DFT results

Li₄AlGa₃O₈ [P1, #1], (001) in-plane biaxial strain of +2.4%
functional: r²SCAN
first-shell Al bond distance (max.): 1.783 Å
strain perpendicular to the (001) plane: -1.736 %

delafossite CuTaN2 [R-3m], -0.8% biaxial strain in the (10-10) plane
functional: r²SCAN
V/N: 12 Å^3/atom
expt.: unstrained CuTaN2 (R-3m): volume 12.38 Å³/atom (293 K, diffraction)

AgCd₂AlTe₄ [Pmm2, #25]
functional: PBE+D4
density of states within about 0.4 eV of the Fermi energy: 0.044 states/eV per atom

ordered HgS₀.₂₅Se₀.₇₅ [P3m1, #156]
functional: Stillinger-Weber (force field)
lowest ω_opt(Γ) (< 0 if imaginary): 32.07 cm^-1

ordered Si₀.₅Ge₀.₅ [Imm2, #44], (010) in-plane biaxial strain of -0.5%
functional: vdW-DF2
theoretical E_g^dir: 0.630 eV

ZrTiVN [P-6m2], -3% biaxial strain in the (0001) plane
functional: PET-OMAD-S (machine-learned potential)
strain-induced change in total energy: 26.10 meV/atom
⟨σ_∥⟩ (tension positive): -10.31 GPa

ThPb₂ [P4/nmm, #129]
functional: GGA-PBEsol
V/N: 30 Å^3/atom

cuprite (cuprous oxide), (001) in-plane biaxial strain of +4.5%
functional: GGA-PBEsol
V/N: 13 Å^3/atom
expt.: unstrained Cu2O (Pn-3m): volume 12.96 Å³/atom (diffraction)

wurtzite gallium arsenide [P6₃mc, #186], +2.4% [0001] uniaxial strain
functional: GGA-PBEsol
remark: without LO-TO splitting
highest Γ-point phonon frequency: 262 cm^-1
expt.: GaAs (P63mc): highest zone-centre phonon 267 cm⁻¹ (nanostructure, Raman scattering at room temperature)

NiCd₂ZnSe₄ [Pm, #6]
functional: GGA-PBE
ΔE_f: -0.4 eV atom⁻¹

HfF₂I₂ [Cmmm, #65], ε = +1.6% along [100], all other strain components zero
functional: SevenNet-l3i5+D3(BJ) (machine-learned potential)
strain-induced change in total energy: 3.732 meV/atom
uniaxial tensile stress (negative in compression): 2.366 GPa

KNaZn₂F₆ [Fm-3m, #225], -1.5% [001] uniaxial strain
functional: PW91
remark: doubtful
hole effective mass (harmonic mean over directions): 1.129 m_0

AgInAsCl [I212121]
functional: HSE06@PBE
theoretical E_g^dir: 1.149 eV

GdYTe2 [P-6m2], +2.4% biaxial strain in the (11-20) plane, other dimensions held
functional: GGA-PBEsol
net spin moment: 2.1 μ_B/atom

Au₃Sn₃Si [Cm, #8]
functional: PET-OMat-S (machine-learned potential)
ΔE_f: -0.1 eV atom⁻¹

In₃PAsBi [Imm2, #44]
functional: GGA-PBEsol
V/N: 30 Å^3/atom